Computed values

PBE predicts that LiZnN [P-43m] has a density of 4.601 g/cm³, a mean distance to the nearest neighbour of 2.158 Å and a lattice constant a of 4.995 Å. Experimentally, LiZnN (antifluorite type, F-43m) has a density of 4.61 g/cm³.
PBE predicts that LuGdIn2 [Fm-3m] has a density of 8.814 g/cm³, a mean distance to the nearest neighbour of 3.252 Å, a lattice constant a of 7.509 Å and a mean distance from the Gd site to its 8 nearest neighbours of 3.252 Å.
PBEsol predicts that Nb7Mo [Pm-3] has a density of 8.848 g/cm³, a mean distance to the nearest neighbour of 2.646 Å, a lattice constant a of 5.193 Å and a mean distance from the Nb site to its first shell of neighbours of 3.004 Å.
PBEsol gives CoNiAl2 [R3m] a density of 5.677 g/cm³, a lattice constant a of 2.689 Å, a lattice constant c of 24.04 Å and a mean distance from the Ni site to its 12 nearest neighbours of 2.568 Å.
PBEsol predicts that LiLu2Pt [Fm-3m] (uniaxial strain ε = +1.6% along [001]) has a density of 11.62 g/cm³, a mean distance to the nearest neighbour of 2.948 Å, a shortest distance from Pt to its first shell of neighbours of 2.948 Å, a longest distance from Pt to its first shell of neighbours of 2.948 Å and a mean transverse strain of -0.488 %.
PBEsol gives YMnS3 [Pm-3m] a density of 4.316 g/cm³, a mean distance to the nearest neighbour of 2.447 Å, a lattice constant a of 4.520 Å and a mean distance from the Mn site to its 6 nearest neighbours of 2.260 Å.
PBEsol predicts that VAl2Ge [P4/mmm] has a density of 5.008 g/cm³, a mean distance to the nearest neighbour of 2.714 Å, a lattice constant a of 4.013 Å, a lattice constant c of 3.656 Å and a mean distance from the Al site to its 12 nearest neighbours of 2.755 Å.
PBEsol gives B2 RuAl a density of 8.038 g/cm³, a mean distance to the nearest neighbour of 2.580 Å, a lattice constant a of 2.980 Å and a mean distance from the Ru site to its 8 nearest neighbours of 2.580 Å. When RuAl (Pm-3m) is measured, the density is 7.87 g/cm³ (CsCl type (B2), theoretical density) and a = 2.992 Å (diffraction).
PBE predicts that RbVF3 [P63/mmc] has a density of 3.543 g/cm³, a mean distance to the nearest neighbour of 2.283 Å, a lattice constant a of 6.059 Å, a lattice constant c of 5.702 Å and a mean distance from the F site to its 2 nearest neighbours of 2.094 Å.
PBE gives Mg2SSe [R3m] a density of 2.660 g/cm³, a mean distance to the nearest neighbour of 2.498 Å, a lattice constant a of 4.128 Å, a lattice constant c of 20.26 Å and a mean distance from the Mg site to its 4 nearest neighbours of 2.530 Å.
PBE predicts that GeSi4 [Imma] has a density of 2.925 g/cm³, a mean distance to the nearest neighbour of 2.381 Å, a lattice constant a of 3.903 Å, a lattice constant b of 3.904 Å, a lattice constant c of 27.57 Å and a mean distance from the Ge site to its 4 nearest neighbours of 2.412 Å.
PBE predicts that SrSnNbTiO6 [F-43m] has a density of 5.727 g/cm³, a mean distance to the nearest neighbour of 2.162 Å, a lattice constant a of 8.010 Å and a mean distance from the Nb site to its 6 nearest neighbours of 2.014 Å.
PBEsol predicts that Hg2SeTe [R3m] has a density of 7.938 g/cm³, a mean distance to the nearest neighbour of 2.700 Å, a lattice constant a of 4.480 Å, a lattice constant c of 21.94 Å and a mean distance from the Hg site to its 4 nearest neighbours of 2.745 Å.
PBE+D3(BJ) gives WReS3Se [P3m1] a density of 8.552 g/cm³, a mean distance to the nearest neighbour of 2.421 Å, a lattice constant a of 3.138 Å, a lattice constant c of 12.42 Å and a mean distance from the W site to its 6 nearest neighbours of 2.406 Å.
r2SCAN gives ZrMo2 Laves phase (uniaxial strain ε = -0.8% along [110]) a density of 8.598 g/cm³, a mean distance to the nearest neighbour of 2.828 Å, a shortest distance from Zr to its first shell of neighbours of 3.133 Å, a longest distance from Zr to its first shell of neighbours of 3.297 Å and a mean transverse strain of 0.284 %. Measurements on unstrained ZrMo2 (C15 Laves, Fd-3m) find a density of 8605 kg/m³ (polycrystal, X-ray density).
PBEsol gives Ga2AlP3 [Cmc21] (Cmc21 order with 56% unlike pairs) a density of 3.550 g/cm³, a mean distance to the nearest neighbour of 2.355 Å, a lattice constant a of 3.843 Å, a lattice constant b of 19.96 Å and a lattice constant c of 6.327 Å.
r2SCAN gives Zr5NbN6 [P-3m1] a density of 7.406 g/cm³, a mean distance to the nearest neighbour of 2.272 Å, a lattice constant a of 3.223 Å, a lattice constant c of 15.78 Å and a mean distance from the Zr site to its 6 nearest neighbours of 2.286 Å.
PBE gives baddeleyite-type TiO2 [P21/c] a density of 4.437 g/cm³, a mean distance to the nearest neighbour of 1.910 Å, a lattice constant a of 4.854 Å, a lattice constant b of 4.906 Å, a lattice constant c of 5.101 Å and a β of the conventional cell of 100.2 °. In the lab, it shows a density of 4.72 g/cm³ (akaogiite).
PBE+D3(BJ) gives Ca4BiI5 [I4/mmm] a density of 4.083 g/cm³, a mean distance to the nearest neighbour of 3.108 Å, a lattice constant a of 6.261 Å, a lattice constant c of 20.83 Å and a mean distance from the Bi site to its 6 nearest neighbours of 3.104 Å.
PBEsol predicts that Ti2MnIr [P4/mmm] has a density of 10.51 g/cm³, a mean distance to the nearest neighbour of 2.574 Å, a lattice constant a of 2.994 Å, a lattice constant c of 6.047 Å and a mean distance from the Ir site to its 8 nearest neighbours of 2.660 Å.
PBEsol gives MgLiF3 [Pm-3m] a density of 2.535 g/cm³, a mean distance to the nearest neighbour of 2.093 Å, a lattice constant a of 3.866 Å and a mean distance from the Li site to its 12 nearest neighbours of 2.734 Å.
r2SCAN predicts that HgGa2As2 [Cmmm] has a density of 7.817 g/cm³, a mean distance to the nearest neighbour of 2.671 Å, a lattice constant a of 3.828 Å, a lattice constant b of 19.67 Å, a lattice constant c of 2.764 Å and a mean distance from the Hg site to its 6 nearest neighbours of 2.833 Å.
PBE gives TaNb2C3 [P-6m2] a density of 9.588 g/cm³, a mean distance to the nearest neighbour of 2.273 Å, a lattice constant a of 3.054 Å, a lattice constant c of 8.635 Å and a mean distance from the C site to its 6 nearest neighbours of 2.276 Å.
PBE+D3(BJ) predicts that WReSSe3 [P3m1] has a density of 9.435 g/cm³, a mean distance to the nearest neighbour of 2.489 Å, a lattice constant a of 3.204 Å, a lattice constant c of 12.65 Å and a mean distance from the Re site to its 6 nearest neighbours of 2.529 Å.